Computed values

compound & symmetry & system & functional & vt (polycrystal) [km s⁻¹] & ΘD (elastic) [K] & experimental value \\
\hline
zinc-blende cadmium(II) telluride & - & - & DFT-PBE & 1.561 & 157.5 & transverse speed of sound = 1.7 km/s (zincblende, 300 K), Debye temperature = 163 K (zinc blende, from elastic constants) \\
Si (elemental silicon) & Ia3̄ & - & EDIP (force field) & 2.371 & 302.9 & Debye temperature = 517 K (polycrystal, calorimetric, low-temperature heat capacity); Si (Fd-3m): transverse speed of sound = 5.33 km/s \\
YAlO₃ (yttrium monoaluminate) & Imma & - & DFT-r2SCAN & 4.468 & 685.2 & YAlO3 (perovskite structure, Pnma): transverse speed of sound = 4.57 km/s (polycrystal) \\
ordered Mg₀.₇₅Zn₀.₂₅O & Cmmm & - & DFT (LDA) & 5.142 & 808.0 & - \\
Ge5SiN8 & R-3m & - & DFT-PBEsol & 5.387 & 831.8 & - \\
HfTiTaN₃ & P3̄m1 & P3̄m1 configuration, 33% heteroatomic pairs & MACE-MPA-0 (machine-learned potential) & 3.056 & 463.1 & - \\
Cu₃Sn & P6₃/mmc & - & DFT-PBEsol & 2.246 & 312.8 & - \\
ordered InAs₀.₆₂₅Sb₀.₃₇₅ & Pmm2 & Pmm2 configuration, 54% heteroatomic pairs & PET-OMat-S (machine-learned potential) & 2.000 & 208.8 & - \\